{"formula": "NbRh", "case": "(001)-oriented film, approximately 11 Å thick, with V on the outermost Nb sites", "xc": "BLYP", "work function [eV]": 4.10}
{"formula": "chalcopyrite CdGeAs2", "case": "Cd-site Bi (BiCd), 1 out of 8", "xc": "WC", "remark": "doubtful: it includes the strain energy of another functional's geometry", "substitution energy [eV]": 1.55}
{"formula": "Li4CuNCl2", "sg": "Immm", "case": "(100) surface, 3.6 Å film", "xc": "HSE06 hybrid DFT", "computed smallest direct gap [eV]": 2.961}
{"formula": "HfNbInC", "sg": "P-3m1", "case": "neutral C vacancy (VC) (next to 6 Nb), pure-element reservoirs, 32-atom supercell", "xc": "MACE-MPA-0 (machine-learned potential)", "formation energy [eV]": 2.55}
{"formula": "Ba2SrIrO6", "sg": "C2/m", "xc": "MACE-MPA-0 (machine-learned potential)", "volume [Å³ per atom]": 16.2, "measured": "Ba2SrIrO6 (R-3m): volume 15.63 Å³/atom (298 K, diffraction)"}
{"formula": "(010)-oriented K2HgTe2 surface", "sg": "C2/m", "case": "3.5-Å-thick slab", "xc": "DFT (PBEsol)", "surface energy [J/m²]": 0.14}
{"formula": "Co6Mg3AlSi2", "sg": "Immm", "xc": "DFT (PBEsol)", "density of states within about 0.4 eV of the Fermi level [states/eV per atom]": 0.416, "shear modulus (Hill average) [GPa]": 109.1, "Young's modulus (Hill average) [GPa]": 269.8, "highest zone-centre vibration of the computed cell [cm⁻¹]": 414.5, "energy of mixing from Co2MgSi and Co2MgAl in the Fm-3m structure [meV/atom]": -21.63, "Poisson's ratio (Hill average)": 0.237}
{"formula": "(11-20)-oriented KBiTe2 surface", "sg": "R-3m", "case": "9.0-Å-thick slab", "xc": "r2SCAN+D4", "electron affinity [eV]": 3.08}